[PBE] Mo2S3Se, sheet: mean distance to the nearest neighbour = 2.432 Å, height between the outermost atoms = 3.283 Å, lattice constant a = 3.217 Å, lattice constant b = 5.566 Å, mean distance from the Mo site to its 6 nearest neighbours = 2.445 Å
[PBE] rutile GeO2 (space group P42/mnm), -1.5% biaxial strain in the (001) plane: volume = 9.6 Å³ per atom; vs measured: unstrained GeO2 (P42/mnm): volume 9.26 Å³/atom (diffraction)